DFT results

ZnV2O6 in No. 5, +2.25% biaxial strain in the (001) plane, other dimensions held; GGA-PBE (remark: doubtful: the k-points may have missed a band edge, or a crossing of bands); conduction-band effective mass 4.07 m_e
ScGa2AlO6 in No. 123; GGA-PBE (remark: doubtful: it includes the strain energy of another functional's geometry); formation energy per atom -1.50 eV per atom
t-HfO2; GW (G0W0 from PBE); calculated band gap 6.33 eV; vs measured: HfO2 (phase not stated): band gap 6.0 eV (gate oxide)
WMoS4 in No. 160, +2% biaxial strain in the (0001) plane; GFN1-xTB (tight binding); hole conductivity effective mass (directional harmonic mean) 0.600 m_e; E_strain 8.781 meV per atom; mean in-plane normal stress in the tension-positive convention 4.001 GPa
WHfSSe3 in No. 156, on the lattice of WMoSSe3; r²SCAN; density of electronic states g(E) within roughly 0.2 eV on either side of the Fermi level 0.185 states/eV per atom
B2 RhAl in Pm-3m; GGA-PBE; formation energy per atom -1.08 eV per atom; vs measured: formation enthalpy -1.102 eV/atom (powder, direct synthesis calorimetry)
Cd2HfSnO6 in No. 83; MACE-MPA-0 (machine-learned potential); shear modulus (VRH average) 74.68 GPa; isotropic Young's modulus in the Voigt–Reuss–Hill (VRH) scheme 195.4 GPa; C11 229.2 GPa; C12 125.8 GPa; C13 113.4 GPa; C33 399.0 GPa
HfNiSi4 in No. 38, at 4 GPa; PW91; density of electronic states g(E) within roughly 0.2 eV on either side of the Fermi level 0.526 states/eV per atom
TiMoCo in Ima2; GGA-PBEsol; formation energy per atom -0.19 eV per atom
Pb4C3Ge in No. 38; MACE-MPA-0 (machine-learned potential); bulk modulus 67 GPa
InGaSb2 in No. 156; DFT-LDA; cell parameter a 4.435 angstrom; lattice parameter c 21.68 angstrom; mass density 5.773 g cm⁻³; ⟨dNN⟩ 2.680 angstrom
Sc3InAl2N6 in No. 8, +1.5% biaxial strain in the (001) plane, other dimensions held; GGA-PBEsol; conduction-band effective mass 0.49 m_e
Sb2Se3, sheet; TPSS; electron affinity 4.91 eV
Pb2TiZrO6 in No. 107; GGA-PBEsol (remark: without LO-TO splitting); highest optical phonon frequency at Γ 801 1/cm
Ga2NP in P3m1; HSEsol; calculated band gap 0.00 eV
KLi2BN2 in No. 139; DFT-LDA; conduction-band effective mass 0.51 m_e
Ca3BiTaO7 in No. 107, at 1 GPa; PBE+D3(BJ); relative volume variation -2.310 %
SnGeS2, sheet, +1.5% uniaxial strain in its plane, at right angles to a shortest lattice vector; rev-vdW-DF2; cell parameter a 3.838 angstrom; unit-cell edge length b 4.377 angstrom; ⟨dNN⟩ 2.500 angstrom; out-of-plane distance between the outermost atoms 8.254 angstrom; smallest first-neighbour distance of tin 2.622 angstrom; longest Sn–neighbour distance in the first coordination sphere 2.667 angstrom
Ga4TeSe3 in No. 156, +0.8% biaxial strain in the (0001) plane; PBE+D3(BJ); calculated smallest valence-to-conduction band gap at the same k-point 0.281 eV
fluorite-type PtIn2; WC; density of electronic states g(E) within roughly 0.2 eV on either side of the Fermi level 0.399 states/eV per atom; mean Fermi speed 10.92 10⁵ m/s
wurtzite BAs in No. 186, -2% biaxial strain in the (0001) plane; GGA-PBE; cell parameter a 3.321 angstrom; lattice parameter c 5.625 angstrom; mass density 5.298 g cm⁻³; ⟨dNN⟩ 2.048 angstrom; smallest first-neighbour distance of boron 2.048 angstrom; longest B–neighbour distance in the first coordination sphere 2.093 angstrom; vs measured: unstrained BAs (F-43m): density 5.22 g/cm³
CrTiCN in No. 8; GGA-PBEsol; smallest first-neighbour distance of chromium 2.022 angstrom; longest Cr–neighbour distance in the first coordination sphere 2.102 angstrom
Pd2Cd in No. 194; GGA-PBE; density of electronic states g(E) within roughly 0.4 eV on either side of the Fermi level 0.655 states/eV per atom
Sc2Co2N3Cl3 in No. 187; GGA-PBE (remark: not the ground state); density of electronic states g(E) within roughly 0.2 eV on either side of the Fermi level 0.794 states/eV per atom; spin polarisation in the vicinity of the Fermi level -36.10 %
TiCo6Ge6 in P6/mmm; MACE-MPA-0 (machine-learned potential); formation energy per atom -0.30 eV per atom
Nb2O5 in No. 65, +2% uniaxial strain along [001]; r²SCAN; atomic volume 14.0 Å³/atom; vs measured: unstrained Nb2O5 (C2/c): volume 11.91 Å³/atom (diffraction)
MgCd3S4 in No. 160, +1.6% uniaxial strain along [0001]; GGA-PBE; calculated band gap 1.56 eV
MgCuZn2O4 in No. 8; MACE-MPA-0 (machine-learned potential); formation energy per atom -1.59 eV per atom
Hf3SnO8 in P-4m2; GGA-PBEsol; atomic volume 11.0 Å³/atom
BaSrZr2O6 in No. 65; SevenNet-l3i5+D3(BJ) (machine-learned potential); atomic volume 14.7 Å³/atom
Ni in Fm-3m; RPBE; density of electronic states g(E) within roughly 0.2 eV on either side of the Fermi level 1.704 states/eV per atom; mean Fermi speed 2.801 10⁵ m/s; spin polarisation in the vicinity of the Fermi level -79.37 %; shear modulus (VRH average) 90.47 GPa; isotropic Young's modulus in the Voigt–Reuss–Hill (VRH) scheme 232.4 GPa; C11 256.5 GPa; vs measured: shear modulus 78 GPa (approximate value), Young's modulus 210 GPa (approximate), C11 248.1 GPa (single crystal, 300 K)
MgCdZnTe3 in No. 156; GGA-PBE; conduction-band effective mass 0.09 m_e